DFT results

Crystal & Space group & System & experiment & Theory & Remark & Result \\
\hline
Ge2SiC & P3m1 & (11-20) surface, 3.5 Å film & - & DFT (r2SCAN) & - & computed smallest direct gap 0.596 eV \\
Cs$_4$AgAu$_3$O$_4$ & Fmm2 & Pb$_{\mathrm{Au}}$ defect (site 1 of 2), substituted fraction x = 1/9 & - & DFT (r2SCAN) & - & substitution energy 0.7 eV \\
NiFe & - & (110)-oriented slab, approx. thickness: 9 Å, orientation: {100} (parent cubic basis), substitution: Cu for outermost Fe & - & DFT (LDA) & - & density of states within about 0.2 eV of the Fermi level 0.821 states/eV per atom; spin polarisation near the Fermi level -49.35 %; largest spin moment on one atom 2.589 μB \\
SrHfSb2Te2 & Pmm2 & neutral Hf vacancy, under -0.75% of biaxial strain in the (100) plane (on the ordered crystal's own axes), 24-atom cell, from the pure elements & - & DFT-PBEsol & - & formation energy 2.8 eV \\
GeSi$_{11}$ & C2 & neutral V$_{\mathrm{Si}}$ defect (site 1 of 6), supercell of 36 atoms, under silicon-rich conditions & - & MACE-MPA-0 (machine-learned potential) & - & formation energy 2.4 eV \\
Al$_3$AsP$_2$ & P3m1 & Te$_{\mathrm{P}}$ defect (site 1 of 2), substituted fraction x = 1/18 & - & PBEsol+D3 & doubtful & net spin moment of the cell 0.037 μB; largest spin moment on one atom 0.001 μB \\
BaCaPt3O8 & R3m & - & - & DFT (LDA) & doubtful & mean electronic relative permittivity 6.066; long-wavelength refractive index (mean over directions) 2.463 \\
GeSi5C5Sn & P3m1 & neutral Ge-on-C antisite (site 2 of 5), 36-atom cell & - & DFT-PBEsol & - & mean outward shift of the defect site's first shell of neighbours 0.318 Å; largest shift of a host atom 0.613 Å \\
NbVO5 & Cm & Ta substituting for Nb, 1 in 4 & - & DFT (r2SCAN) & - & computed widest gap near the Fermi level 2.079 eV; computed gap between filled and empty levels 2.079 eV \\
ordered In$_{0.5}$Al$_{0.5}$N(11$\bar{2}$0) slab & P3m1 & 6.6 Å thick layer & In0.5Al0.5N (alloy, wurtzite, P63mc): optical gap = 2.56 eV (film, sputtered on sapphire, degenerate n-type 10^20-10^21 cm-3, Burstein-Moss shifted) & PBE+D3(BJ) & - & computed smallest direct gap 1.174 eV \\
IrPt3Al6 & P3m1 & neutral Pt vacancy (site 2 of 3), 30-atom cell & - & DFT-PBEsol & - & density of states within about 0.4 eV of the Fermi level 0.265 states/eV per atom \\
LiCoF4 & P21/c & (010) surface, 9.6 Å film & - & r2SCAN+rVV10 & not the ground state & ionization energy 8.4 eV \\
ordered Ge$_{0.25}$Si$_{0.75}$(110) slab & Cmcm & H-capped slab of thickness 6.3 Å & - & HSE06@PBE & - & computed smallest direct gap 2.075 eV \\
WRe$_2$O$_9$ & P4/mmm & - & - & PET-OMat-S (machine-learned potential) & - & shear modulus (Hill average) 127.4 GPa; Young's modulus (Hill average) 322.9 GPa; elastic constant C11 603.7 GPa; elastic constant C12 38.93 GPa; elastic constant C13 46.91 GPa; elastic constant C33 607.3 GPa \\
Ga$_4$P$_3$N & P$\bar{4}$3m & - & - & optB88-vdW & - & energy of mixing from GaP and GaN in the F-43m structure 152.9 meV/atom \\
NbWS$_3$Te & P3m1 & Bi$_{\mathrm{Te}}$ defect, +0.8% biaxial strain in the (0001) plane (indexed on the ordered cell), 1 in 4 & - & rev-vdW-DF2 & doubtful & density of states within about 0.4 eV of the Fermi level 0.539 states/eV per atom \\
NaTa$_2$O$_6$ & Fd$\bar{3}$m & - & - & DFT-PBE & - & density of states within about 0.4 eV of the Fermi level 0.550 states/eV per atom \\
monoclinic HfO$_2$(010) slab & - & 10.4 Å thick layer & - & DFT-PBE & - & ionization energy 3.7 eV \\
W$_3$S$_3$TeSe$_2$ & Cm & ultrathin sheet, 2 layers thick & - & HSE06@PBE & doubtful & electron affinity 4.9 eV \\
MoNiP & P$\bar{6}$2m & Sb$_{\mathrm{P}}$ defect (3-fold site), substituted fraction x = 1/9 & - & DFT (r2SCAN) & - & density of states within about 0.4 eV of the Fermi level 0.671 states/eV per atom \\
ordered Ba$_{0.5}$Sr$_{1.5}$H$_3$NSe$_6$ & P$\bar{6}$ & - & - & PET-MAD-S 1.6+D3(BJ) (machine-learned potential) & doubtful: the cell and its end members may not have kept one structure & energy of mixing from Ba2H3NSe6 and Sr2H3NSe6 in the P-62m structure 2.033 meV/atom \\
SnPbSe$_2$ & P4/mmm & - & - & DFT-PBEsol & - & lattice constant a 4.264 Å; lattice constant c 6.039 Å; density 7.316 g/cm³; mean distance to the nearest neighbour 3.015 Å; mean distance from Se to its 6 nearest neighbours 3.017 Å \\
TlYS$_2$(11$\bar{2}$0) slab & R$\bar{3}$m & 5.9 Å thick layer & - & DFT-PBEsol & - & ionization energy 4.2 eV \\
rhombohedral Bi & R-3m & (11-20) surface, 11.3 Å film & Bi (phase not stated): mean surface energy = 0.501 J/m² (509 to 518 K) & DFT-PBE & doubtful: it includes the strain energy of another functional's geometry & surface energy 0.3 J/m2 \\
CdI2-type MgI$_2$ & - & - & - & PBE0@PBE & - & computed band gap 5.2 eV \\
WSSe & P$\bar{6}$m2 & neutral W$_{\mathrm{Se}}$ defect, 24-atom supercell & - & rev-vdW-DF2 & - & mean outward shift of the defect site's first shell of neighbours -0.091 Å; largest shift of a host atom 0.091 Å \\
WMoS2Se2 & P1 & - & WMoS2Se2 (alloy, P63/mmc): optical gap = 1.74 eV (nanostructure, UV-Vis absorbance) & DFT (LDA) & - & computed widest gap near the Fermi level 0.820 eV; computed gap between filled and empty levels 0.820 eV \\
ordered Mg$_{0.5}$Zn$_{0.5}$O(110) slab & P4/mmm & 17.0 Å thick layer & Mg0.5Zn0.5O (alloy): band gap = 4.5 eV (film) & hybrid DFT (HSE06) & - & computed band gap 3.0 eV \\
FeCo2Ni & P4/mmm & Cu substituting for Fe, 25% Cu & - & DFT-PBEsol & - & lattice constant a 3.462 Å; lattice constant c 3.530 Å; mean distance from the doped site to its 12 nearest neighbours 2.468 Å; change in volume per atom 0.029 % \\
ordered CdS$_{0.2}$Te$_{0.8}$ & Cm & Al$_{\mathrm{Cd}}$ defect (site 4 of 5), substituted fraction x = 1/15 & - & PBE+D3(BJ) & doubtful & net spin moment of the cell 0.361 μB; largest spin moment on one atom 0.015 μB \\
AlSe & P$\bar{6}$m2 & P$_{\mathrm{Se}}$ defect (site 2 of 2), substituted fraction x = 1/16 & - & rev-vdW-DF2 & doubtful: the moment doesn't fit the electron count, so bands are partly filled on this k-mesh & net spin moment of the cell 0.555 μB; largest spin moment on one atom 0.060 μB \\
MoPAs & Cmc21 & (010) surface, 17.3 Å film & - & DFT-PBE & - & work function 4.7 eV \\